Ni2B (I4/mcm), Al_B, x_Al = 25% by v2-sregTM (remark: doubtful: the k-mesh, or the interpolation on it, may be too coarse) => DOS near EF (about ±0.4 eV) 0.666 states/eV per atom
Cu2Ir4Zr3Hf3 (C2/m) by DFT (r2SCAN) => V/N 17 Å³/atom
Cd3MgS2Te2(010) surface (Cm), t_film = 6.5 Å by DFT (PBEsol) => conduction band minimum below the vacuum level 3.8 eV
Pd2GdSi (Pnma) by HISS => DOS near EF (about ±0.4 eV) 0.290 states/eV per atom, spin polarisation near the Fermi level 9.60 %, maximum site-projected spin moment 7.101 μ_B
MoHfO4 (I41/amd) by DD-RSH-CAM => calculated width of the largest electronic gap close to EF 4.062 eV, calculated energy gap between occupied and unoccupied states 4.062 eV, maximum site-projected spin moment 1.493 μ_B
Cd2SrBaSb2Br2 (P2/m) by DFT (PBEsol) => average distance from Sr to its 6 nearest neighbors 3.206 Å, average distance from Ba to its 6 nearest neighbors 3.316 Å
TaZrHfTe6 (Cm) by SCAN+rVV10 => DOS near EF (about ±0.4 eV) 0.434 states/eV per atom
InBiS3 (Pnma), Cd_Bi, site fraction 1/8 by DFT-LDA => calculated width of the largest electronic gap close to EF 1.505 eV, calculated energy gap between occupied and unoccupied states 0.000 eV; vs lab value: InBiS3 (Pnma): band gap = 1.3 eV (film, 500 nm, optical absorption)
Na2SrCoO4 (I-4), (100) surface, 14.2 Å film by PET-OMat-S+D3(BJ) (machine-learned potential) => γ_surf 0.9 J/m²
AgAu5Sb (P4/mmm) by r2SCAN+SOC => DOS near EF (about ±0.4 eV) 0.358 states/eV per atom
InSb-IV (Cmcm), Ca substituting for In (site 2 of 2), 16.7% Ca by MN15-L => DOS near EF (about ±0.4 eV) 0.346 states/eV per atom
GeS2 (Fdd2) by TPSS => calculated band-gap energy 2.6 eV; vs lab value: GeS2 (phase not stated): band gap = 3.4 eV
Fe4As4Sb3P (Cm) by PET-OMat-S (machine-learned potential) => bulk elastic modulus 115 GPa
SnLi2F6(001) surface (P42/mnm), t_film = 9.2 Å by PET-OMat-S+D3(BJ) (machine-learned potential) => γ_surf 0.4 J/m²
Zn4Ag3MgBa2 (P-4m2), Ag_i⁰, supercell of 30 atoms by DFT (PBEsol) => DOS near EF (about ±0.4 eV) 0.538 states/eV per atom
Zn5CdSe4Te2 (P31m) by SOGGA11-X => calculated band-gap energy 3.6 eV
Sr2GeO4 (Fddd) by DFT (r2SCAN) => calculated width of the largest electronic gap close to EF 4.168 eV, calculated energy gap between occupied and unoccupied states 4.168 eV
RbCl2F (Cm), (010) surface, 11.5 Å film by DFT (r2SCAN) => ionisation energy 6.4 eV
In4Rh2Ir(10-11) surface (R-3m), t_film = 7.7 Å by hybrid DFT (HSE06) (remark: doubtful: it includes the strain energy of another functional's geometry) => γ_surf 1.4 J/m²
GeBrAt (P3m1), Se_At, site fraction 1/9 by r2SCAN+rVV10 => substitution energy E_sub 0.8 eV
SnY6P2S3 (P-1), H_i⁰, 36-atom simulation cell, with respect to the elemental phases by DFT (r2SCAN) => formation energy 0.5 eV
VZr4CN4(110) surface (I4mm), t_film = 4.5 Å by SevenNet-l3i5 (machine-learned potential) => γ_surf 1.2 J/m²
InAgSe2, thin (11-20)-oriented layer, ≈9-Å-thick layer with the outermost Se substituted by Te, indices in the ordered crystal's lattice basis by hybrid DFT (HSE06) => calculated band-gap energy 1.5 eV
PtRuTa2(001) surface (C2/m), t_film = 9.7 Å by HISS+SOC => DOS near EF (about ±0.2 eV) 0.487 states/eV per atom
Zn2CdS3(010) surface (Cc), t_film = 11.7 Å by DFT (r2SCAN) => conduction band minimum below the vacuum level 3.7 eV
AuRuTa (I4mm), Ni_Au, site fraction 1/9 by DFT (PBEsol) => substitution energy E_sub 0.3 eV
Ti2MgC(11-20) surface (R-3m), t_film = 4.6 Å by AM05 => workfunction 2.8 eV
Ni3Ti4 (R-3), Mn_Ti (site 1 of 3), site fraction 1/16 by r2SCAN+rVV10 => DOS near EF (about ±0.4 eV) 1.085 states/eV per atom
Y4O (Pm-3m), neutral Y vacancy (12-fold site), 35-atom cell by DFT (r2SCAN) => DOS near EF (about ±0.4 eV) 1.106 states/eV per atom
TaHfN(100) surface (P4/nmm), t_film = 6.5 Å by DFT (r2SCAN) => γ_surf 2.7 J/m²
Zn8CdMgTe10 (P1) by DFT (r2SCAN) => lattice parameter a 4.377 Å, b-axis lattice constant 7.563 Å, cell parameter along the c axis 18.13 Å
monazite-type CaSeO4 (P21/c), neutral Li interstitial, 24-atom cell by WC => net spin magnetic moment per cell 1 μ_B, maximum site-projected spin moment 0.318 μ_B